1. chalcopyrite AgGaSe₂, gallium-site lead, 12.5% Pb-doped: GGA-PBE lattice constant a 6.068 Å, lattice constant c 11.51 Å, mean distance from the doped site to its 4 nearest neighbours 2.815 Å, change in volume per atom 2.925 %
2. MgAg₂ (Cmcm, no. 63): GGA-PBEsol lattice constant a 8.803 Å, lattice constant b 4.926 Å, lattice constant c 4.766 Å, density 7.714 g/cm³, mean distance to the nearest neighbour 2.814 Å, shortest distance between two atoms 2.814 Å
3. Mg₂AgCuSb₂ (R3m, no. 160): GGA-PBE lattice constant a 4.532 Å, lattice constant c 22.28 Å
4. NbNiSi (F-43m), Fe substituting for Nb, 1 in 8: GGA-PBEsol lattice constant a 5.591 Å, mean distance from the doped site to its 4 nearest neighbours 2.449 Å, change in volume per atom -1.256 %
5. TiWTaC₃ (I4mm, no. 107), tantalum-site niobium, sublattice concentration 1/5: GGA-PBE lattice constant a 3.108 Å, lattice constant c 13.21 Å, mean distance from the doped site to its 6 nearest neighbours 2.210 Å, change in volume per atom -0.041 %
6. D019 MgCd₃ (P6₃/mmc, no. 194), cadmium-site silver, sublattice concentration 1/18: GGA-PBEsol lattice constant a 6.193 Å, lattice constant c 4.874 Å, mean distance from the doped site to its 12 nearest neighbours 3.023 Å, change in volume per atom -1.647 %
7. LuTaO4 (P2/c): GGA-PBE lattice constant a 5.006 Å, lattice constant b 5.755 Å, lattice constant c 5.248 Å, density 9.239 g/cm³, mean distance to the nearest neighbour 1.983 Å, β of the conventional cell 93.29 °; vs observed: a = 5.237, b = 5.424, c = 5.058 Å (M'-type fergusonite, P2/a, ceramic, P2/a setting, powder XRD, on the paper's own axes); LuTaO4 (phase not stated): density = 9.75 g/cm³
8. WAsBr (P6₃mc, no. 186): r2SCAN+D3(BJ) lattice constant a 3.280 Å, lattice constant c 13.40 Å, density 9.009 g/cm³, mean distance to the nearest neighbour 2.566 Å, mean spacing of the layers 6.700 Å
9. InGa₃N₄ (P3m1, no. 156), nitrogen-site oxygen (site 4 of 4), 25% O-doped: GGA-PBE lattice constant a 3.332 Å, lattice constant c 11.12 Å, mean distance from the doped site to its 4 nearest neighbours 2.130 Å, change in volume per atom 4.275 %
10. Ge3Si6C (Cm): GGA-PBEsol lattice constant a 12.47 Å, lattice constant b 3.752 Å, lattice constant c 9.226 Å
11. In₃Ga₃PAs₅ (R3, no. 146), indium-site cadmium (site 3 of 3), sublattice concentration 1/12: GGA-PBEsol lattice constant a 7.098 Å, lattice constant c 20.46 Å, mean distance from the doped site to its 4 nearest neighbours 2.568 Å, change in volume per atom -0.530 %
12. SnSiGe₂ (R3m, no. 160): GGA-PBE lattice constant a 4.177 Å, lattice constant c 20.50 Å, density 4.697 g/cm³, mean distance to the nearest neighbour 2.491 Å, mean distance from Ge to its 4 nearest neighbours 2.562 Å
13. CdZn6O7 (C2/m), N substituting for O (site 1 of 4), 14.3% N: GGA-PBE lattice constant a 10.30 Å, lattice constant b 3.069 Å, lattice constant c 9.519 Å, mean distance from the doped site to its 6 nearest neighbours 2.222 Å, change in volume per atom 0.145 %
14. CsCl-type IrGa (Pm-3m): r²SCAN lattice constant a 3.030 Å; vs observed: a = 3.004 Å (CsCl type)
15. SnSi₄C₅ (P3m1, no. 156), carbon-site nitrogen (site 4 of 5), 20% N-doped: GGA-PBEsol lattice constant a 3.180 Å, lattice constant c 12.84 Å, mean distance from the doped site to its 4 nearest neighbours 1.899 Å, change in volume per atom -1.330 %
16. Pd₂Si (I4/mmm, no. 139), palladium-site cadmium, (001)-oriented, in-plane biaxial strain of +1.5%, 1 of 16 sites doped: GGA-PBEsol lattice constant a 4.062 Å, lattice constant c 5.595 Å, mean distance from the doped site to its 10 nearest neighbours 2.736 Å, change in volume per atom 1.079 %
17. B20 ReSi, rhenium-site ruthenium, sublattice concentration 1/16: GGA-PBEsol lattice constant a 4.760 Å, mean distance from the doped site to its 13 nearest neighbours 2.712 Å, change in volume per atom -0.247 %
18. TaMoN₂ (P3, no. 143): r²SCAN lattice constant a 5.169 Å, lattice constant c 5.760 Å
19. GeSiO₄ (P2₁/c, no. 14): GGA-PBEsol lattice constant a 5.110 Å, lattice constant b 4.312 Å, lattice constant c 5.109 Å, density 5.318 g/cm³, mean distance to the nearest neighbour 1.784 Å, β of the conventional cell 114.0 °
20. body-centered tetragonal ZnO: LDA lattice constant a 5.440 Å, lattice constant c 3.212 Å, density 5.687 g/cm³, mean distance to the nearest neighbour 1.914 Å, shortest distance between two atoms 1.914 Å; vs observed: ZnO (zincite, P63mc): density = 5.68 g/cm³ (from specific gravity)
21. SnGeSi₂O₈ (P1, no. 1), silicon-site boron (site 2 of 2), sublattice concentration 1/4: r²SCAN lattice constant a 4.903 Å, lattice constant b 4.796 Å, lattice constant c 7.151 Å, mean distance from the doped site to its 4 nearest neighbours 1.459 Å, change in volume per atom -7.398 %
22. YGaAl2N4 (P-42m), Pb substituting for Al, 1 in 8: GGA-PBEsol lattice constant a 4.663 Å, lattice constant c 4.726 Å, mean distance from the doped site to its 4 nearest neighbours 2.340 Å, change in volume per atom 3.776 %
23. CsCl-type HfCo: GGA-PBEsol (remark: not the ground state) lattice constant a 3.105 Å; vs observed: a = 3.165 Å (primitive cubic, powder, mechanically alloyed)
24. theta-Al2Cu (I4/mcm), Pt substituting for Cu, 12.5% Pt: r²SCAN lattice constant a 6.015 Å, lattice constant c 4.845 Å, mean distance from the doped site to its 10 nearest neighbours 2.570 Å, change in volume per atom 1.597 %
25. rock-salt InN (Fm3̄m, no. 225): GGA-PBEsol lattice constant a 4.640 Å, density 8.563 g/cm³, mean distance to the nearest neighbour 2.320 Å, shortest distance between two atoms 2.320 Å; vs observed: InN (hexagonal, P63mc): density = 6.89 g/cm³
26. CuAu-type NiPt: GGA-PBEsol lattice constant a 2.683 Å, lattice constant c 3.565 Å, density 16.43 g/cm³, mean distance to the nearest neighbour 2.603 Å, mean distance from Ni to its 12 nearest neighbours 2.629 Å
27. CdSn₂O₃ (C2/m, no. 12), oxygen-site fluorine (next to 1 Cd and 3 Sn), sublattice concentration 1/18: r2SCAN+D3(BJ) lattice constant a 10.03 Å, lattice constant b 5.475 Å, lattice constant c 8.486 Å, mean distance from the doped site to its 4 nearest neighbours 2.427 Å, change in volume per atom 1.194 %
28. TiNbO₄ (P4̄2₁m, no. 113): GGA-PBE lattice constant a 4.766 Å, lattice constant c 6.021 Å, density 4.973 g/cm³, mean distance to the nearest neighbour 2.003 Å, shortest distance between two atoms 1.992 Å
29. Mg₅ZnO₆ (Amm2, no. 38): r²SCAN lattice constant a 4.211 Å, lattice constant b 3.484 Å, lattice constant c 18.07 Å
30. Ge7Si3 (Cm), B substituting for Si (site 1 of 3), 1 in 9: GGA-PBEsol lattice constant a 6.792 Å, lattice constant b 3.922 Å, lattice constant c 16.22 Å, mean distance from the doped site to its 4 nearest neighbours 2.133 Å, change in volume per atom -2.840 %
31. CsNiCl₃ (P6₃/mmc, no. 194): GGA-PBEsol lattice constant a 7.100 Å, lattice constant c 5.849 Å, density 3.876 g/cm³, mean distance to the nearest neighbour 2.607 Å, shortest distance between two atoms 2.370 Å; vs observed: a = 7.18, c = 5.93 Å (hexagonal)
32. C14 HfAl2 (P63/mmc), Ta substituting for Hf, 1 in 12: r²SCAN lattice constant a 5.215 Å, lattice constant c 8.632 Å, mean distance from the doped site to its 16 nearest neighbours 3.085 Å, change in volume per atom -0.831 %